PBE gives a neutral Sb-on-P antisite in In2PSb (P3m1) (36-atom cell, from the pure elements) a formation energy E_f of 0.08 eV.
Experimentally, bulk GaP0.4As0.6 (alloy, F-43m) has a band gap of 1.91 eV (300 K). PBE predicts that the (11-20) facet of ordered GaP0.4As0.6 (R3m) (3.9 Å slab) has a calculated VBM–CBM gap of 1.68 eV.
PBEsol predicts that TiMoC (I-4m2) has a volume of 12.6 Å3/atom.
rev-vdW-DF2 predicts that a sheet of rhombohedral GeSe (R3m) (5 layers) has an avg. NN distance rNN of 2.597 Å, a geometric thickness (center to center of the outermost atoms) of 16.25 Å and a mean layer spacing of 3.721 Å.